Calculated properties

R8 Ge (R-3), +1% biaxial strain in the (0001) plane; GGA-PBE; strain normal to the (0001) plane: -0.612 %
Cd2CaSrO4 (P4/mmm); GGA-PBEsol; density of states within about 0.2 eV of the Fermi level: 0.100 states/eV per atom
Pb2SSe (Imma); HSE06@PBE; theoretical band gap: 0.5 eV; vs observed: PbS0.5Se0.5 (alloy, Fm-3m): band gap 0.33 eV (300 K)
InOCl, sheet, -1.2% in-plane biaxial strain; PBE+D3(BJ); theoretical band gap: 2.6 eV